Simulation summary

formula & symmetry & system & theory & remark & result & experiment \\
\hline
trigonal elemental selenium & P3_221 & at 4 GPa & r2SCAN+D3(BJ) & - & a-axis lattice constant 3.953 Å; cell parameter along the c axis 5.095 Å; density 5.707 g/cm3; nearest-neighbor distance averaged over all atoms 2.407 Å; shortest Se–neighbor distance in the first coordination shell 2.407 Å; longest Se bond length in the first coordination shell 2.407 Å & Se (P3121) at ambient pressure: a = 4.364 Å (300 K); Se (α, blue, hexagonal, P3121) at ambient pressure: density 4.79 g/cm³ (293 K) \\
PtSnZr2Se8 & - & two-dimensional (2D) nanosheet & LDA & - & a-axis lattice constant 7.401 Å; lattice parameter b 12.68 Å; nearest-neighbor distance averaged over all atoms 2.561 Å; thickness between the outermost atoms 3.226 Å & - \\
CoNi3Ge4 & Pm & -3.6% biaxial strain in the (001) plane & PBEsol & - & a-axis lattice constant 5.125 Å; lattice parameter b 3.249 Å; cell parameter along the c axis 6.062 Å; density 8.647 g/cm3; nearest-neighbor distance averaged over all atoms 2.299 Å; shortest Ge–neighbor distance in the first coordination shell 2.287 Å & - \\
GaScP2O8 & P-4 & - & PBEsol & - & a-axis lattice constant 5.171 Å; cell parameter along the c axis 7.720 Å; density 2.450 g/cm3; nearest-neighbor distance averaged over all atoms 1.599 Å; shortest Sc–neighbor distance in the first coordination shell 1.954 Å; longest Sc bond length in the first coordination shell 1.954 Å & - \\
SnTi2PbO6 & P4/mmm & at 9 GPa & PBEsol & - & a-axis lattice constant 3.852 Å; cell parameter along the c axis 7.703 Å; density 7.521 g/cm3; nearest-neighbor distance averaged over all atoms 2.082 Å; shortest Sn–neighbor distance in the first coordination shell 2.709 Å; longest Sn bond length in the first coordination shell 2.724 Å & - \\
Co2InSn & P4mm & at 4 GPa & PBEsol & - & a-axis lattice constant 3.366 Å; cell parameter along the c axis 5.428 Å; density 9.488 g/cm3; nearest-neighbor distance averaged over all atoms 2.548 Å; average of the 10 shortest interatomic distances from the Co site 2.710 Å & - \\
VOCl (vanadium oxymonochloride) & Pmmn & +1.5% biaxial strain in the (001) plane & r2SCAN+D3(BJ) & - & a-axis lattice constant 3.370 Å; lattice parameter b 3.796 Å; cell parameter along the c axis 7.768 Å; density 3.422 g/cm3; nearest-neighbor distance averaged over all atoms 2.107 Å; shortest V–neighbor distance in the first coordination shell 1.973 Å & VOCl (orthorhombic layered oxyhalide (FeOCl type), Pmmn): a = 3.78, b = 3.3, c = 7.91 Å (on the paper's own axes); unstrained VOCl (FeOCl type, Pmmn): density 3.44 g/cm³ (298 K, pycnometer) \\
Al12CuIr3 & Pmm2 & at 10 GPa & r2SCAN & - & a-axis lattice constant 4.278 Å; lattice parameter b 7.543 Å; cell parameter along the c axis 7.101 Å; density 6.985 g/cm3; nearest-neighbor distance averaged over all atoms 2.437 Å; shortest Cu–neighbor distance in the first coordination shell 2.353 Å & - \\
CsTe2O6 & R-3m & -1% biaxial strain in the (11-20) plane & PBEsol & doubtful: the cells may differ in a second way, such as a distortion that only some of them made, so their differences needn't come from the stated change & a-axis lattice constant 7.312 Å; cell parameter along the c axis 18.14 Å; density 5.681 g/cm3; nearest-neighbor distance averaged over all atoms 2.106 Å; shortest O–neighbor distance in the first coordination shell 1.960 Å; longest O bond length in the first coordination shell 1.990 Å & unstrained CsTe2O6 (R-3m): a = 7.279, c = 18.3 Å (298 K, diffraction) \\
CsSb2Se4 & P-1 & +2% biaxial strain in the (001) plane & PBEsol & - & a-axis lattice constant 6.587 Å; lattice parameter b 7.232 Å; cell parameter along the c axis 9.504 Å; density 5.376 g/cm3; nearest-neighbor distance averaged over all atoms 2.718 Å; shortest Cs–neighbor distance in the first coordination shell 3.579 Å & - \\
AlTi4N3 MAX phase & - & - & PBEsol & - & a-axis lattice constant 2.964 Å; cell parameter along the c axis 23.24 Å; density 4.891 g/cm3; nearest-neighbor distance averaged over all atoms 2.164 Å; shortest Ti–neighbor distance in the first coordination shell 2.049 Å; longest Ti bond length in the first coordination shell 2.118 Å & a = 2.99, c = 23.37 Å, density 4.7 g/cm³ (413 MAX phase) \\
Sb4S3Te3 & C2/m & -2% biaxial strain in the (001) plane & r2SCAN+D3(BJ) & - & a-axis lattice constant 20.25 Å; lattice parameter b 4.002 Å; cell parameter along the c axis 7.027 Å; density 5.645 g/cm3; nearest-neighbor distance averaged over all atoms 2.753 Å; shortest Te–neighbor distance in the first coordination shell 2.937 Å & - \\